Calculated properties

compound & symmetry & case & functional & calculated energy band gap [eV] & expt. \\
\hline
BeZnSe2 & P3m1 & +3% shear strain between [1-100] and [0001] & PBE & 2.29 & - \\
SnMoS$_{4}$ & P$\bar{6}$m2 & +0.75% isotropic strain within the (0001) plane & GW (G0W0 from LDA) & 0.40 & - \\
ScAlNb$_{2}$O$_{8}$ & C222 & - & GLLB-SC & 4.03 & - \\
NbWO4 & P21/c & at 2 GPa & PW91 & 0.00 & - \\
cubic perovskite SrTiO$_{3}$ & - & ε$_{biax}$ = +1.5% in the (111) plane, all other strains zero & GW (G0W0 from PBE) & 3.15 & unstrained SrTiO3 (Pm-3m): band gap 3.2 eV (298 K) \\
NbReTe$_{4}$ & P$\bar{6}$m2 & - & LDA & 0.00 & - \\
PbSnCdSe3 & I4mm & at 2 GPa & PBEsol & 0.00 & - \\
Zr$_{2}$HfTiO$_{8}$ & P1 & +1% isotropic strain within the (100) plane & LDA & 2.85 & - \\
famatinite-type Cu$_{3}$AsSe$_{4}$ & - & - & PBEsol & 0.00 & band gap 0.88 eV (298 K) \\
GeSb$_{2}$Te$_{4}$ & - & atomically thin sheet, biaxial in-plane strain ε = -1% & rSCAN & 0.61 & - \\
MgMnF$_{4}$ & Cmmm & under uniaxial strain of +1% in the [010] direction & PBE & 2.25 & - \\
Ga$_{3}$AlO$_{6}$ & Cm & - & GLLB-SC & 5.24 & Al0.5Ga1.5O3 (alloy, monoclinic beta, C2/m): band gap 5.15 eV (film, XPS energy loss onset) \\
Mg$_{2}$AsF & R3m & - & LDA & 1.22 & - \\
PbBi$_{5}$ & P$\bar{6}$2m & at 6 GPa & PBE & 0.00 & - \\
Ta$_{3}$N$_{5}$ & Imm2 & -3% isotropic strain within the (001) plane & HSE06@PBE & 2.22 & - \\
K$_{2}$CdSiSe$_{4}$ & I$\bar{4}$ & under uniaxial strain of +1.5% in the [110] direction & HSEsol & 2.81 & - \\
YSeH & P$\bar{6}$m2 & under uniaxial strain of -2.4% in the [11$\bar{2}$0] direction & GW (G0W0 from PBE) & 2.51 & - \\
cubic BaZrO$_{3}$ & Pm$\bar{3}$m & at 6 GPa & LDA & 3.20 & BaZrO3 (perovskite, Pm-3m) at ambient pressure: band gap 5.0 eV (powder, optical spectroscopy) \\
Pd$_{2}$HgAg & C2/m & -2% isotropic strain within the (010) plane & r²SCAN & 0.00 & - \\
A-type Lu$_{2}$O$_{3}$ & - & - & r²SCANh & 5.47 & Lu2O3 (Ia-3): band gap 5.79 eV (optical spectra) \\
rhombohedral Al4C3 & R-3m & +3% biaxial strain in the (0001) plane & PBEsol & 1.18 & unstrained Al4C3 (R-3m): band gap 2.0 eV (approximate value) \\
CdGe$_{2}$Cl$_{6}$ & P$\bar{3}$m1 & - & HSE06@PBE & 3.52 & - \\
K$_{2}$CuBiCl$_{6}$ & Fm$\bar{3}$m & - & PBE & 0.92 & - \\
monoclinic InSe & - & - & HSE06@PBE & 1.07 & InSe (layered bulk crystal, polytype not specified, R3m): band gap 1.35 eV (optical transmission) \\
MgPbO$_{3}$ & R3c & at 5 GPa & PBEsol+SOC & 1.12 & - \\
GeSe & - & sheet, +6% uniaxial strain along a shortest lattice vector, other dimensions held & HSE06@PBE & 1.39 & - \\
Ni$_{3}$Cu$_{3}$Sn$_{2}$ & Pm & under uniaxial strain of -1.5% in the [001] direction & PBEsol & 0.00 & - \\
Al2BN3 & P3m1 & at 4 GPa & PBEsol & 4.25 & - \\
InAlO3 & R3m & -3% biaxial strain in the (11-20) plane & GW (G0W0 from PBE) & 4.05 & - \\
CaPbZrTiO$_{6}$ & Pmm2 & - & LDA & 2.24 & - \\
ZrTiO4 & P4/nbm & - & HSE03 & 4.32 & ZrTiO4 (alloy, Pbcn): band gap 3.65 eV (diffuse reflectance at room temperature) \\
SnGe$_{7}$ & R3 & ε$_{biax}$ = +3.6% in the (0001) plane, all other strains zero & PBEsol & 0.00 & SnGe7 (alloy, Fd-3m): band gap 0.44 eV (film, 295 K, micro-photoluminescence peak of the direct band-edge emission) \\